- HfZr3O8 (Pmm2): PET-OMat-S (machine-learned potential) volume 21 Å³/atom
- monoclinic HfSi5C3Ge3 (Pm): DFT-r2SCAN density of states within about 0.4 eV of the Fermi level 0.265 states/eV per atom
- trigonal ordered Cd0.2Zn0.8S (P3m1), +2% biaxial strain parallel to (0001), zero out-of-plane strain: mBJ hole mass (harmonic mean over directions) 0.928 m_e
- trigonal InGa3TeSe3 (P3m1), [1-100]–[11-20] shear strain: +1.2%: r2SCAN+D3(BJ)-ATM hole mass (harmonic mean over directions) 0.266 m_e, energy relative to the unstrained cell 0.382 meV/atom, shear stress 0.370 GPa
- rhombohedral ordered GaP0.5Sb0.5 (R3m), -1.2% isotropic strain within the (11-20) plane: DFT-PBE strain normal to the (11-20) plane 0.756 %
- tetragonal ordered Sn0.5Ge0.25Si0.25 (P-4m2): PBE+D3(BJ) volume 28 Å³/atom
- rhombohedral TiTaCN (R3m): PW91 theoretical band gap 0.0 eV
- KPtS6I (P312), -1.5% biaxial strain in the (10-10) plane: DFT-PBE (remark: doubtful: the gap is so narrow that the bands may be crossed or inverted) theoretical band gap 0.1 eV
- CdHgBe2S4 (P3m1): MACE-MPA-0 (machine-learned potential) (remark: without LO-TO splitting) highest zone-center phonon frequency 587 cm-1
- trigonal TaMoS2Se2 (P3m1), -1.5% isotropic strain within the (0001) plane: PBE+D3(BJ) lattice constant a 3.241 Å, lattice constant c 12.41 Å, density 7.340 g/cm³, mean distance to the nearest neighbour 2.466 Å, shortest distance from Ta to its first shell of neighbours 2.438 Å, longest distance from Ta to its first shell of neighbours 2.575 Å
- GeSi3 (Imm2), +1.5% biaxial strain in the (010) plane: DFT-PBE volume 22 Å³/atom
- trigonal ordered Ga0.625Al0.375Se (P3m1), +2% biaxial strain parallel to (0001), zero out-of-plane strain: HSE06@PBE theoretical smallest direct gap 1.628 eV
- Cu3TeS3Cl (R3m), +0.5% biaxial strain in the (11-20) plane: DFT-PBE (remark: without LO-TO splitting) highest zone-center phonon frequency 331 cm-1; vs measured: unstrained Cu3TeS3Cl (R3m): highest zone-centre phonon 359 cm⁻¹ (powder, Raman)
- CaCrGeO5 (C2/c): PBE+U lattice constant a 6.726 Å, lattice constant b 8.946 Å, lattice constant c 7.104 Å, β of the conventional cell 114.5 °
- LaRu3Si2 (P6/mmm): DFT-r2SCAN (remark: doubtful: it relaxed to a cell whose proportions differ from the given one's by over 8%) lowest optical phonon at the zone centre (negative if imaginary) 63.58 cm⁻¹
- ZrSiP2I2 (Pm), at 0.5 GPa: rev-vdW-DF2 density of states within about 0.2 eV of the Fermi level 0.295 states/eV per atom